At the HSE06 hybrid DFT level, Fe2(SeO3)3 (P63/m) shows an average volume per atom of 14.8 Å3/atom. Experiment gives it a volume of 14.04 Å³/atom (293 K, diffraction).

At the MS2 level, monoclinic As₂Te₃ shows an average volume per atom of 28.1 Å3/atom. When it is measured, the volume is 28.25 Å³/atom (diffraction).